DFT results

[DFT-PBE] tetragonal Al₂CoRu in P4/mmm: cell volume per atom = 12.7 A^3/atom
[DFT-r2SCAN] orthorhombic LiH₂OCl in Cmcm: cell volume per atom = 11.1 A^3/atom; vs experiment: volume = 11.10 Å³/atom (diffraction)
[DFT-r2SCAN] zinc-blende SnC: cell volume per atom = 16.1 A^3/atom
[MACE-MPA-0 (machine-learned potential)] monoclinic Li₃AlGa₂O₆ in C2/m: cell volume per atom = 8.8 A^3/atom
[optB86b-vdW] monoclinic GeSi₃O₈ in P2/m: cell volume per atom = 8.3 A^3/atom
[DFT-PBEsol] tetragonal Sr₂HfSnO₆ in I4/m: cell volume per atom = 13.3 A^3/atom
[DFT-PBEsol] W2Co2BAs in Pmn21: cell volume per atom = 11.6 A^3/atom
[DFT-PBE] C11b NbSi₂ in I4/mmm: cell volume per atom = 14.8 A^3/atom; vs experiment: NbSi2 (P6222): volume = 14.60 Å³/atom (diffraction)
[MACE-MPA-0 (machine-learned potential)] monoclinic NbAsP in C2/m: cell volume per atom = 17.1 A^3/atom
[DFT-PBE] orthorhombic Ni₂GeSi in Pmn2₁: cell volume per atom = 13.0 A^3/atom
[MEAM (force field)] rhombohedral MgAl in R-3m: cell volume per atom = 19.9 A^3/atom
[PBE+D3(BJ)] WS2 in P63/mmc: cell volume per atom = 17.4 A^3/atom; vs experiment: volume = 17.68 Å³/atom (diffraction)
[DFT (LDA)] MgZn2Al2Si3N8 in Pm: cell volume per atom = 10.2 A^3/atom
[DFT-PBEsol] hexagonal Y₄P₂Se₃ in P-6m2: cell volume per atom = 25.8 A^3/atom
[EAM (force field)] AlCu in P-6m2: cell volume per atom = 12.8 A^3/atom; vs experiment: AlCu (C2/m): volume = 14.03 Å³/atom (diffraction)
[DFT-PBEsol] cubic CaMgSi in F-43m: cell volume per atom = 24.9 A^3/atom; vs experiment: CaMgSi (Pnma): volume = 22.93 Å³/atom (296 K, diffraction)